DFT results

1. trigonal MgAl2Si2 in P-3m1, trigonal: r2SCAN average volume per atom 19.1 Å³/atom
2. tetragonal Co5Si2B in I4/mcm, tetragonal: r2SCAN largest local moment 1.44 μ_B, saturation magnetisation μ_0M_s 0.76 T, abs((N_↑ − N_↓)/(N_↑ + N_↓)) at EF 35 %
3. rhombohedral magnesium silicofluoride (MgSiF6) in R-3, rhombohedral: G0W0 from r2SCAN smallest direct energy gap from single-shot GW with r²SCAN orbitals and eigenvalues 13.69 eV, r2SCAN-based G0W0 direct–fundamental gap difference 0.00 eV
4. monoclinic Cs6LaSc(AsO4)4 in P2/c, monoclinic: HSE06 computed Eg 5.73 eV
5. orthorhombic Th2UAl4 in Immm, orthorhombic: r2SCAN average volume per atom 25.2 Å³/atom
6. orthorhombic LaNiGe in Pnma, orthorhombic, (101) slab, non-spin-polarized: r2SCAN surface energy σ 0.75 J m-2
7. D1a MoNi4: r2SCAN formation energy per atom -0.04 eV per atom
8. orthorhombic UPt in Cmcm, orthorhombic: r2SCAN largest local moment 2.29 μ_B, saturation magnetisation μ_0M_s 0.00 T, abs((N_↑ − N_↓)/(N_↑ + N_↓)) at EF 0.0 %, ferromagnetic stabilization energy relative to the lowest competing magnetic order -13 meV per magnetic atom; vs experimental value: saturation moment per atom 0.113 μB (CrB type)
9. Ti2CdC MAX phase: r2SCAN+rVV10 formation energy per atom -0.64 eV per atom
10. orthorhombic Pr3PtP2 in Cmcm, orthorhombic, (010) slab: RPBE E_ads(H) from RPBE -0.38 eV, CH3 adsorption energy (RPBE) 0.81 eV, RPBE adsorption energy of H relative to that of CH3 -1.19 eV
11. YBiO2Cl2 in P4/nmm: r2SCAN+D4 electron band mass 0.46 m₀
12. cubic LaLuCu2 in Fm-3m, cubic: PBEsol, harmonic lowest zone-centre optic phonon wavenumber calculated with PBEsol (negative when imaginary) 70 cm^-1, highest Γ-point phonon frequency without LO-TO splitting (PBEsol) 135 cm^-1, lowest phonon frequency at cell-doubling q-points (PBEsol, negative if imaginary) 21 cm^-1, GGA-PBEsol frequency of the leading phonon instability (negative, 0 if absent) 0 cm^-1, upper edge of the PBEsol phonon spectrum 135 cm^-1, average phonon wavenumber in GGA-PBEsol 86 cm^-1
13. zircon dysprosium vanadate: HSE06 (remark: 4f levels left out) computed minimum vertical gap between the valence and conduction bands 4.49 eV; vs experimental value: band gap 3.65 eV (powder, diffuse reflectance)
14. NaAuF6 in R-3: r2SCAN formation energy per atom -1.63 eV per atom
15. AcI2 in P-3m1: r2SCAN+rVV10 average volume per atom 42.4 Å³/atom
16. dimerized Si surface functionalized as H3CO–Si–Si–NH2: Quantum ESPRESSO (PBE, equivalent core) shift in 2p binding energy of the Si atom on the left 0.89 eV, Si 2p core-level shift of the right atom 0.65 eV
17. LaPt6B2 in R-3m: r2SCAN magnetic moment 0.00 μB per atom
18. monoclinic Na4BaO3 in C2/m, monoclinic: r2SCAN average volume per atom 15.9 Å³/atom
19. trigonal BiBO (BiB3O6) in P3c1, trigonal: r2SCAN mass per unit volume 3.31 g/cm3, cohesive energy per atom 5.97 eV per atom; vs experimental value: BiB3O6 (α, C2): density 5.033 g/cm³ (single crystal)
20. Si: the Si(001) surface with 1 B, 4 P and 1 H added, structure 9c5b44: our DFT code (PBEsol) energy relative to the starting structure -0.15 eV
21. Ca2CuNiN2 in Pmmm: r2SCAN average volume per atom 14.9 Å³/atom
22. tetragonal TlCu4Se3 in P4/mmm, tetragonal: r2SCAN average volume per atom 19.4 Å³/atom
23. orthorhombic BaAuSi in Immm, orthorhombic: r2SCAN magnetic moment 0.00 μB per atom
24. tetragonal TlLaTe4 in P4/nbm, tetragonal: r2SCAN+rVV10 magnetic moment 0.00 μB per atom